## SrCa$_2$Ti$_2$O$_7$ in I4/mmm
r²SCAN results
formation energy per atom: -3.4 eV/atom

## ScOCl in R$\bar{3}$m
r²SCAN results
formation energy per atom: -3.3 eV/atom
observed: ScOCl (Pmmn): formation enthalpy = -957.3 kJ/mol (298 K)

## Cd$_3$Zn in P6$_3$/mmc
r²SCAN results
formation energy per atom: 0.1 eV/atom

## Zr2Os3Ir in Cmcm
r²SCAN results
formation energy per atom: -0.5 eV/atom

## ReAlSi in Cmcm
r²SCAN results
formation energy per atom: -0.5 eV/atom

## kyanite-type Al2GeO5 in P-1
r²SCAN results
formation energy per atom: -2.8 eV/atom

## Bi$_2$CdO$_4$ in R$\bar{3}$m
HSE06+D3 results
formation energy per atom: -1.0 eV/atom

## LaCCl in C2/m
r²SCAN+rVV10 results
formation energy per atom: -1.5 eV/atom

## ScCu$_2$Si$_2$ in I4/mmm
BEEF-vdW results
formation energy per atom: -0.5 eV/atom

## NaTlHgF$_6$ in I4mm
r²SCAN results
formation energy per atom: -2.1 eV/atom

## NaMgGeSe$_3$ in P$\bar{3}$1m
r²SCAN+rVV10 results
formation energy per atom: -1.0 eV/atom

## B$_4$TeSe$_3$ in Pm
HSE06+D3 results
formation energy per atom: -0.1 eV/atom

## RaSrSbH in P4/nmm
r²SCAN+rVV10 results
formation energy per atom: -1.0 eV/atom

## BaPt in Pm$\bar{3}$m
PBE results
formation energy per atom: -0.7 eV/atom

## Y$_3$Ni$_2$PdTl$_3$ in Cmcm
r²SCAN results
formation energy per atom: -0.5 eV/atom

## Ba$_8$Ge$_8$H$_3$ in Cmm2
r²SCAN+rVV10 results
formation energy per atom: -0.7 eV/atom

## 2M-WS$_2$
r²SCAN+D4 results
formation energy per atom: -0.7 eV/atom
observed: WS2 (hexagonal, P63/mmc): formation enthalpy = -259.4 kJ/mol (298 K)

## Cs$_4$Pt$_8$Cd$_3$Zn in P2/m
PBE results
formation energy per atom: -0.2 eV/atom

## Ag2CdBr4 in Imma
r²SCAN results
formation energy per atom: -0.7 eV/atom

## ScCoNi in P3m1
r²SCAN results
formation energy per atom: -0.4 eV/atom

## Na3BaLaO4 in Pm
r²SCAN results
formation energy per atom: -2.3 eV/atom

## Heusler Ni2MnSn in Fm-3m
r²SCAN results
formation energy per atom: -0.2 eV/atom
observed: formation enthalpy = -119 kJ/mol (give or take 0.03, by high-temperature direct reaction calorimetry)

## KPt$_2$Si in P$\bar{3}$m1
r²SCAN results
formation energy per atom: -0.4 eV/atom

## Mg$_2$NiZn$_3$ in R$\bar{3}$m
r²SCAN results
formation energy per atom: -0.2 eV/atom